Simulation summary

- CdHf (space group P4/nmm, No. 129): r2SCAN ρ 11.34 g/cm^3, energy above the lowest-energy combination of other phases -13 meV/atom, cohesive energy 3.81 eV/atom, Fermi-level density of states 0.50 per eV per atom
- GaNiSi (space group R$\bar{3}$m, No. 166): r2SCAN bulk modulus B 148 GPa
- Ga$_{2}$KPt$_{2}$Zn (space group P4/nmm, No. 129): r²SCAN+rVV10 volume 20 Å3/atom
- CsRh5IrAl4Te2 (space group Pmmm): r2SCAN computed band-gap energy 0.0 eV
- GeHf (space group Pnma, No. 62): r2SCAN volume 18 Å3/atom
- Ba$_{12}$O$_{20}$Ti (space group I4/mmm, No. 139): r2SCAN bulk modulus B 80 GPa
- Ir3PtSn4 (space group P21/c): r2SCAN bulk modulus B 165 GPa
- AlCaGeO$_{6}$Y (space group Pc, No. 7): r2SCAN net magnetic moment μ 0.0 μ_B/atom
- AlBr$_{6}$Cl$_{2}$Pa (space group P1, No. 1): r2SCAN heat of formation -1.6 eV/atom
- Rh$_{4}$SbSc$_{3}$Te$_{3}$Zr (space group P$\bar{4}$3m, No. 215), point defect H$_{i}$: the study of a defect (r²SCAN, against HSE06's band edges) ΔE$_{f}$ of the defect at midgap under optimal growth conditions for its formation 1.77 eV
- CaCr2O4 (space group Cmcm), ion: Li, by: interstitial, directions: 1: HSE06 (on a learned potential's structures, which DFT didn't relax again where its forces were small, with any size correction from that potential's own relaxations, and in HSE06's lattice) HSE06 migration barrier of interstitial Li along the lowest-energy path 2.12 eV
- InSe$_{3}$Si (space group R$\bar{3}$, No. 148): HSE06 computed band-gap energy 1.7 eV
- YCuS2 (space group Pnma): r2SCAN total (electronic + ionic) dielectric constant ε$_{0}$ for screening of a point charge 14.3
- orthorhombic SiP (space group Cmc21): HSE06 computed band-gap energy 1.9 eV [expt.: band gap = 1.71 eV]
- Al$_{15}$Cu$_{3}$S$_{23}$Te (space group P1, No. 1): r²SCAN+rVV10 ρ 2.81 g/cm^3, energy above the lowest-energy combination of other phases 41 meV/atom, cohesive energy 4.50 eV/atom
- Ga9Ge2BiAs6 (space group C2), (100) surface: r2SCAN surface formation energy 0.5 J/m²
- Ca$_{16}$Cu$_{31}$LaO$_{64}$ (space group P$\bar{1}$, No. 2): r²SCAN+U net magnetic moment μ 0.0 μ_B/atom
- Al$_{2}$BeO$_{6}$Si (space group P$\bar{1}$, No. 2), (100) facet: r2SCAN ionization potential 7.2 eV
- FeGa$_{2}$Ni$_{15}$Sb$_{2}$ (space group R$\bar{3}$m, No. 166): r2SCAN G-modulus 91 GPa, Young's modulus (Y) 237 GPa
- W7Zn (space group Cmme), (001) surface: r2SCAN (remark: on (001), next to Zn) r2SCAN E$_{act}$ for surface dissociation of H$_{2}$ (gas-phase initial state) 1.31 eV, energy of the H$_{2}$ dissociation transition state with the r2SCAN functional 1.31 eV, DFT-r2SCAN energy of side-by-side H$_{2}$ dissociation products 0.22 eV
- CoCuGa$_{2}$Ge (space group P3m1, No. 156): r2SCAN ρ 7.86 g/cm^3, cohesive energy 3.71 eV/atom, Fermi-level density of states 0.251 per eV per atom
- Ca2Ru3O8 (space group R-3m): r2SCAN largest local moment 1.18 Bohr magnetons, μ_0M_s 0.00 T, ferromagnetic stabilization energy relative to the lowest competing magnetic order -26 meV per magnetic atom
- HfP$_{2}$S$_{6}$ (space group R3, No. 146): r²SCAN+rVV10 computed band-gap energy 2.3 eV
- AsMo$_{3}$ (space group Pm$\bar{3}$n, No. 223), (310) facet: r2SCAN work function Φ 4.5 eV
- GaSiAsS (space group R3m): HSE06+D3 net magnetic moment μ 0.0 μ_B/atom
- Ba$_{3}$KSbTe$_{2}$ (space group Cc, No. 9), (130) facet: r²SCAN+rVV10 surface formation energy 0.6 J/m²
- Al$_{16}$Li$_{16}$S$_{2}$Se$_{37}$Zn$_{8}$ (space group P1, No. 1), (11$\bar{1}$) facet: r2SCAN (remark: perhaps lowered by a distortion) surface formation energy 0.6 J/m²
- CoMg$_{4}$O$_{48}$P$_{16}$V$_{3}$ (space group P$\bar{1}$, No. 2): r²SCAN+U (remark: the magnetic order is undecided) net magnetic moment μ 0.1 μ_B/atom
- NiAlBO4 (space group Pnma): r²SCAN+U largest local moment 1.71 Bohr magnetons, μ_0M_s 0.00 T, ferromagnetic stabilization energy relative to the lowest competing magnetic order -4 meV per magnetic atom
- Ac$_{2}$S$_{3}$ (actinium(III) sulfide) (space group Pnma, No. 62): HSE06 computed direct band gap 2.14 eV, computed energy gap including spin-orbit interaction 2.07 eV
- Mo3N4 (space group R-3m): r²SCAN+rVV10 heat of formation -0.5 eV/atom
- BaBr$_{6}$Ca$_{2}$ (space group P$\bar{3}$1m, No. 162): r²SCAN0 volume 37 Å3/atom